orthorhombic intermetallic Co2NiCu (Pmm2), (001) biaxial strain, ε = -3.6% / GGA-PBEsol / mean density of states in a window of roughly ±0.2 eV centred on EF 1.043 states/eV per atom / Fermi velocity averaged over the Fermi surface 2.497 10⁵ m/s / spin polarization near the Fermi level -68.58 % / highest spin magnetic moment among all atomic sites 1.555 μB / elastic strain energy 33.23 meV/atom / average in-plane stress (tensile positive) -14.10 GPa
GaAlBP3 (P3m1) / DFT-LDA (remark: doubtful) / conduction-band effective mass 0.41 m₀
cubic lanthanum hexaboride (LaB6) (Pm-3m) / MACE-MPA-0 (machine-learned potential) / G_Hill 104.3 GPa / Young's modulus (Voigt–Reuss–Hill average) 267.0 GPa / second-order elastic constant C11 417.9 GPa / second-order elastic constant C12 94.20 GPa / second-order elastic constant C44 77.15 GPa / Poisson's ratio (Voigt–Reuss–Hill average) 0.280 [experiment: Young's modulus = 478.56 GPa (293 K), C11 = 453.3 GPa (single crystal, 300 K, sound velocity), C12 = 18 GPa (single crystal, 200 K, ultrasonic), C44 = 90.1 GPa (single crystal, 300 K, sound velocity), Poisson's ratio = 0.2]
AgCuAl3 (Cm), +2.4% uniaxial strain along [100] / r2SCAN meta-GGA / volume per atom 15.2 Å³/atom
cubic PtPdSi (platinum palladium silicide) (F-43m) / r2SCAN meta-GGA / volume per atom 15.4 Å³/atom
DyFePd4 (P-6m2) / GGA-PBEsol / mean density of states in a window of roughly ±0.2 eV centred on EF 1.676 states/eV per atom / spin polarization near the Fermi level -71.65 % / highest spin magnetic moment among all atomic sites 4.578 μB
cubic ordered BaZr0.5Ti0.5O3 (Fm-3m), (110) biaxial strain, ε = -0.8% / GGA-PBEsol (remark: doubtful) / static εr 88.4
MoReS4 (molybdenum rhenium sulfide), nanosheet, strained -0.8% along both in-plane axes / GGA-PBE / elastic strain energy 1.274 meV/atom / mean in-plane 2D stress (positive = tensile) -0.878 N/m
monoclinic Pd2Au3In2Ge3 (palladium gold indium germanide) (P2/m) / PET-OMat-S (machine-learned potential) (remark: without LO-TO splitting) / highest Γ-point phonon frequency 196 1/cm
tetragonal RbNaHI (P4mm) / SevenNet-0 (machine-learned potential) / volume per atom 35.4 Å³/atom
hcp zirconium, (10-10) biaxial strain, ε = +1% / GGA-PBEsol / volume per atom 22.7 Å³/atom [experiment: unstrained Zr (P63/mmc): volume = 23.28 Å³/atom (diffraction)]
hexagonal InScO3 (indium scandium oxide) (P63/mmc) / r2SCAN0 / calculated energy band gap 5.09 eV
O3-lithium titanium disulfide / WC (remark: doubtful) / net magnetic moment μ 0.00 Bohr magnetons per atom
tetragonal intermetallic MnFeNi2 (I-4m2) / GGA-PBEsol (remark: not the ground state) / volume per atom 11.2 Å³/atom
trigonal Cu2PbSnS5 (copper lead tin sulfide) (P3m1), under 0.5 GPa pressure / rev-vdW-DF2 / unit-cell parameter a 3.705 Å / lattice parameter c 14.55 Å / volumetric mass density 5.889 g/cm³ / nearest-neighbor distance averaged over all atoms 2.532 Å / shortest bond length from Sn to its first coordination sphere 2.583 Å / distance from Sn to its farthest first-shell neighbor 2.760 Å
hexagonal Co2RhNiP2 (cobalt rhodium nickel phosphide) (P-62m), under 5 GPa pressure / GGA-PBE / unit-cell parameter a 6.006 Å / lattice parameter c 6.561 Å / volumetric mass density 8.297 g/cm³ / nearest-neighbor distance averaged over all atoms 2.263 Å / shortest bond length from Co to its first coordination sphere 2.338 Å / distance from Co to its farthest first-shell neighbor 2.909 Å
orthorhombic CaPbHf2O6 (calcium lead hafnium oxide) (Amm2) / MACE-MPA-0 (machine-learned potential) / minimum optical phonon frequency ω_min at the Γ point (imaginary modes negative) -30.40 1/cm
monoclinic LaTi3Si4 (lanthanum titanium silicide) (Pm), (010) biaxial strain, ε = -3.6% / DFT-LDA / volume per atom 16.2 Å³/atom
tetragonal Ti2VC2N (I4mm) / GGA-PBE / mean density of states in a window of roughly ±0.2 eV centred on EF 0.426 states/eV per atom
MgCdSn2O6 (Pmn21), -0.75% biaxial strain in the (001) plane / GGA-PBEsol / distance from O to its farthest first-shell neighbor 2.475 Å / strain perpendicular to the (001) plane 0.672 %
trigonal SrNbSbS6 (P312), uniaxially strained by +1.5% along [0001] / MACE-MPA-0 (machine-learned potential) / volume per atom 26.3 Å³/atom
rhombohedral InSbNi2O6 (R3), (0001) biaxial strain, ε = +1% / GGA-PBEsol / unit-cell parameter a 5.255 Å / lattice parameter c 13.81 Å / volumetric mass density 6.785 g/cm³ / nearest-neighbor distance averaged over all atoms 2.027 Å / shortest bond length from O to its first coordination sphere 2.008 Å / distance from O to its farthest first-shell neighbor 2.276 Å [experiment: unstrained InSbNi2O6 (ordered corundum derivative (Ni3TeO6 type), R3): a = 5.216, c = 14.014 Å (powder, hexagonal setting, quoted from earlier experiment)]
MoSi2-type AlAu2 / r2SCAN meta-GGA / minimum optical phonon frequency ω_min at the Γ point (imaginary modes negative) 86.33 1/cm
trigonal Cd3Be3S4Se2 (P3m1) / PET-OMAD-S (machine-learned potential) / minimum optical phonon frequency ω_min at the Γ point (imaginary modes negative) 28.61 1/cm
orthorhombic intermetallic CuAuSn8 (C222) / r2SCAN meta-GGA (remark: doubtful) / mean density of states in a window of roughly ±0.2 eV centred on EF 0.414 states/eV per atom
tetragonal GaBP2 (P-4m2) / SevenNet-l3i5 (machine-learned potential) / compression modulus 128 GPa
trigonal Co3NiSiPb (P3m1) / GGA-PBEsol / volumetric mass density 10.21 g/cm³ / nearest-neighbor distance averaged over all atoms 2.346 Å / unit-cell parameter a 3.935 Å / lattice parameter c 5.707 Å / mean distance d_avg of the 11 nearest atoms from the Pb site 2.769 Å
half-Heusler LiInSn / PET-OMAD-S (machine-learned potential) / volume per atom 24.8 Å³/atom [experiment: volume = 24.80 Å³/atom (diffraction)]
monoclinic ordered Hf0.75Zr0.25S2 (C2/m), +1.6% strain along the [001] axis, no transverse cell relaxation / PBE+D3(BJ) / elastic strain energy 2.230 meV/atom / uniaxial normal stress (compression negative) 2.211 GPa
Mo4SeTe7 (P3m1) / rVV10 / compression modulus 41 GPa
B3 aluminum antimonide, (001) biaxial strain, ε = +3% / DFT-LDA / elastic strain energy 12.23 meV/atom / average in-plane stress (tensile positive) 2.243 GPa
cubic Mg3Ag2Te4 (magnesium silver telluride) (P-43m) / LAK / minimum optical phonon frequency ω_min at the Γ point (imaginary modes negative) 58.03 1/cm